Computed values

At the DFT-HSE06 level, KNa2As (Fm-3m) (remark: without LO-TO splitting) shows a maximum zone-center phonon frequency (no LO-TO splitting) of 166 cm-1.
At the DFT-PBEsol level, magnetite (Fe3O4) (Fd-3m) (at 20 GPa) (remark: doubtful: the run may have ended in a false, metastable or unconverged electronic or spin state; without LO-TO splitting) shows a maximum zone-center phonon frequency (no LO-TO splitting) of 695 cm-1. In experiments on Fe3O4 (cubic inverse spinel, Fd-3m) at ambient pressure, the highest zone-centre phonon is 668 cm⁻¹ (single crystal, Raman spectroscopy).
At the DFT-PBEsol level, chalcopyrite LiGaSe₂ (remark: without LO-TO splitting) shows a maximum zone-center phonon frequency (no LO-TO splitting) of 341 cm-1.
According to r²SCAN+rVV10, BN (#187) (at 1.5 GPa) (remark: without LO-TO splitting) has a maximum zone-center phonon frequency (no LO-TO splitting) of 1375 cm-1. When BN (hexagonal, AA' stacking, P63/mmc) at ambient pressure is measured, the highest zone-centre phonon is 1366 cm⁻¹ (Raman spectroscopy).
According to PET-MAD-S 1.6 (machine-learned potential), Zr₂MoAu (#123) (applied [100]–[001] shear of +2.25%) (remark: without LO-TO splitting) has a maximum zone-center phonon frequency (no LO-TO splitting) of 221 cm-1.
At the DFT-PBEsol level, RbCeS₂ (#166) ([1-100] axis strained by +2.4%, remaining dimensions unchanged) (remark: without LO-TO splitting) shows a maximum zone-center phonon frequency (no LO-TO splitting) of 236 cm-1.
According to HSEsol, delafossite AgInO₂ (#166) (+2.4% uniaxial deformation along [1-100]) (remark: without LO-TO splitting) has a maximum zone-center phonon frequency (no LO-TO splitting) of 633 cm-1. Experimentally, unstrained AgInO2 (3-layer polytype, R-3m) has a highest zone-centre phonon of 614 cm⁻¹ (powder, Raman).
At the DFT-r2SCAN level, ordered Mg₀.₂₅Hg₀.₇₅Te (#121) (remark: without LO-TO splitting) shows a maximum zone-center phonon frequency (no LO-TO splitting) of 245 cm-1.
At the GFN1-xTB (tight binding) level, In₆P₄SbAs (#8) (remark: without LO-TO splitting) shows a maximum zone-center phonon frequency (no LO-TO splitting) of 342 cm-1.
At the DFT-r2SCAN level, KAgTl₂O₂ (#8) (remark: without LO-TO splitting) shows a maximum zone-center phonon frequency (no LO-TO splitting) of 373 cm-1.
According to HSE12s, Rb₂PdF₅ (#123) (at 7.5 GPa) (remark: without LO-TO splitting) has a maximum zone-center phonon frequency (no LO-TO splitting) of 594 cm-1.
According to DFT-r2SCAN, CsCuC₂ (#131) (remark: without LO-TO splitting) has a maximum zone-center phonon frequency (no LO-TO splitting) of 1985 cm-1. Measurements on it find a highest zone-centre phonon of 1945 cm⁻¹ (powder, Raman).
According to PET-OMat-S (machine-learned potential), CoB (#194) (remark: without LO-TO splitting) has a maximum zone-center phonon frequency (no LO-TO splitting) of 741 cm-1.
At the DFT-r2SCAN level, rock-salt BaO (Fm-3m) (-1.2% biaxial strain in the (001) plane) (remark: without LO-TO splitting) shows a maximum zone-center phonon frequency (no LO-TO splitting) of 131 cm-1. When unstrained BaO (Fm-3m) is measured, the highest zone-centre phonon is 146 cm⁻¹ (infrared TO mode).
At the DFT-PBEsol level, InGa₂Al₃As₆ (#156) (remark: without LO-TO splitting) shows a maximum zone-center phonon frequency (no LO-TO splitting) of 372 cm-1.
At the PET-OMat-S (machine-learned potential) level, La3Zn2Ga (P4/mmm) (remark: without LO-TO splitting) shows a maximum zone-center phonon frequency (no LO-TO splitting) of 121 cm-1.
According to DFT-r2SCAN, Mn₃Sn (#225) (remark: not the ground state; without LO-TO splitting) has a maximum zone-center phonon frequency (no LO-TO splitting) of 208 cm-1.
At the PET-OMat-S (machine-learned potential) level, In₄Al₃As₂Bi₅ (#160) (lattice fixed to that of In₄Al₃As₂Sb₅) (remark: without LO-TO splitting) shows a maximum zone-center phonon frequency (no LO-TO splitting) of 348 cm-1.
At the DFT-HSE06 level, SrMgCu (#129) (remark: without LO-TO splitting) shows a maximum zone-center phonon frequency (no LO-TO splitting) of 234 cm-1.
At the HSE06+D3 level, H₄GeNCl₃ (#146) (at 0.5 GPa) (remark: without LO-TO splitting) shows a maximum zone-center phonon frequency (no LO-TO splitting) of 3452 cm-1.
At the DFT-HSE06 level, ScNaTe₂ (#113) (lattice fixed to that of ScAgTe₂) (remark: without LO-TO splitting) shows a maximum zone-center phonon frequency (no LO-TO splitting) of 277 cm-1.
According to DFT (LDA), Cd₃Ag (#65) (remark: without LO-TO splitting) has a maximum zone-center phonon frequency (no LO-TO splitting) of 180 cm-1.
According to PET-OMat-S (machine-learned potential), hexagonal NbB₂ (remark: without LO-TO splitting) has a maximum zone-center phonon frequency (no LO-TO splitting) of 767 cm-1.
At the DFT-HSE06 level, K₃F₂Br (#71) ([100] axis strained by +4.5%, remaining dimensions unchanged) (remark: without LO-TO splitting) shows a maximum zone-center phonon frequency (no LO-TO splitting) of 208 cm-1.